Calculated properties

zinc-blende ZnS (F-43m)
functional: PET-OMat-S (machine-learned potential)
mean lattice thermal conductivity at 300 K: 33.93 W/(m K)
mean lattice thermal conductivity at 300 K with a single isotope of each element: 37.89 W/(m K)
lab value: thermal conductivity = 26.4 W/(m K) (zincblende, 273 K, mineral)

BAl₂As₃ (Imm2, No. 44)
functional: PET-OMAD-S (machine-learned potential)
mean lattice thermal conductivity at 300 K: 53.25 W/(m K)
mean lattice thermal conductivity at 300 K with a single isotope of each element: 53.38 W/(m K)

rock-salt PbSe (Fm-3m)
functional: DFT-PBEsol
mean lattice thermal conductivity at 300 K: 1.994 W/(m K)
mean lattice thermal conductivity at 300 K with a single isotope of each element: 2.004 W/(m K)
lab value: thermal conductivity = 1.7 W/(m K) (cubic, single crystal, 300 K)

BaMg₂Sb₂ (barium magnesium antimonide) (P-3m1, No. 164), at 3 GPa
functional: PET-OMat-S (machine-learned potential)
mean lattice thermal conductivity at 300 K: 6.933 W/(m K)
lattice thermal conductivity across the c axis at 300 K: 6.779 W/(m K)
lattice thermal conductivity along the c axis at 300 K: 7.239 W/(m K)
mean lattice thermal conductivity at 300 K with a single isotope of each element: 7.056 W/(m K)

LaOCl (P4/nmm)
functional: PET-MAD-S 1.6 (machine-learned potential)
mean lattice thermal conductivity at 300 K: 5.888 W/(m K)
lattice thermal conductivity across the c axis at 300 K: 7.873 W/(m K)
lattice thermal conductivity along the c axis at 300 K: 1.920 W/(m K)
mean lattice thermal conductivity at 300 K with a single isotope of each element: 5.950 W/(m K)

beta-SrCN₂, +1.6% biaxial strain in the (0001) plane
functional: DFT-PBEsol
remark: doubtful
mean lattice thermal conductivity at 300 K: 8.426 W/(m K)
lattice thermal conductivity across the c axis at 300 K: 8.165 W/(m K)
lattice thermal conductivity along the c axis at 300 K: 8.949 W/(m K)
mean lattice thermal conductivity at 300 K with a single isotope of each element: 8.454 W/(m K)

3C-SiC (F-43m), +1.2% uniaxial strain along [110]
functional: PET-MAD-S 1.6 (machine-learned potential)
mean lattice thermal conductivity at 300 K: 452.5 W/(m K)
mean lattice thermal conductivity at 300 K with a single isotope of each element: 513.7 W/(m K)
lab value: unstrained SiC (β, F-43m): thermal conductivity = 4.9 W/(cm K), or 490 W/(m K)

diamond (C)
functional: PET-OMAD-S (machine-learned potential)
mean lattice thermal conductivity at 300 K: 1988 W/(m K)
mean lattice thermal conductivity at 300 K with a single isotope of each element: 2653 W/(m K)
lab value: thermal conductivity = 2200 W/(m K) (300 K)

half-Heusler ScNiBi
functional: PET-OMat-S (machine-learned potential)
mean lattice thermal conductivity at 300 K: 9.569 W/(m K)
mean lattice thermal conductivity at 300 K with a single isotope of each element: 9.675 W/(m K)

half-Heusler LiZnAs (F-43m, No. 216)
functional: PET-OMat-S (machine-learned potential)
mean lattice thermal conductivity at 300 K: 5.278 W/(m K)
mean lattice thermal conductivity at 300 K with a single isotope of each element: 5.406 W/(m K)

half-Heusler ScAuSn (F-43m), at 1 GPa
functional: PET-OMat-S (machine-learned potential)
mean lattice thermal conductivity at 300 K: 8.546 W/(m K)
mean lattice thermal conductivity at 300 K with a single isotope of each element: 8.610 W/(m K)
lab value: ScAuSn (F-43m) at ambient pressure: thermal conductivity = 11 W/(m K) (polycrystal, 295 K, less the electrons' part, flash diffusivity with Dulong-Petit heat capacity)

ScAgSe₂ (scandium silver selenide) (P-3m1, No. 164), -0.75% biaxial strain in the (0001) plane
functional: PET-OMAD-S (machine-learned potential)
mean lattice thermal conductivity at 300 K: 1.021 W/(m K)
lattice thermal conductivity across the c axis at 300 K: 1.177 W/(m K)
lattice thermal conductivity along the c axis at 300 K: 0.711 W/(m K)
mean lattice thermal conductivity at 300 K with a single isotope of each element: 1.023 W/(m K)

rock salt SrS (Fm-3m, No. 225), at 2 GPa
functional: DFT-PBEsol
mean lattice thermal conductivity at 300 K: 15.93 W/(m K)
mean lattice thermal conductivity at 300 K with a single isotope of each element: 16.11 W/(m K)

2H-CuInO2 (P63/mmc)
functional: PET-OMat-S (machine-learned potential)
mean lattice thermal conductivity at 300 K: 16.76 W/(m K)
lattice thermal conductivity across the c axis at 300 K: 12.81 W/(m K)
lattice thermal conductivity along the c axis at 300 K: 24.67 W/(m K)
mean lattice thermal conductivity at 300 K with a single isotope of each element: 17.04 W/(m K)

niningerite (MgS)
functional: DFT-PBEsol
mean lattice thermal conductivity at 300 K: 18.70 W/(m K)
mean lattice thermal conductivity at 300 K with a single isotope of each element: 19.73 W/(m K)

zinc blende ZnO
functional: DFT-PBEsol
mean lattice thermal conductivity at 300 K: 54.03 W/(m K)
mean lattice thermal conductivity at 300 K with a single isotope of each element: 60.62 W/(m K)
lab value: ZnO (P63mc): thermal conductivity = 60 W/(m K) (ceramic, 298 K, 0.5% porosity)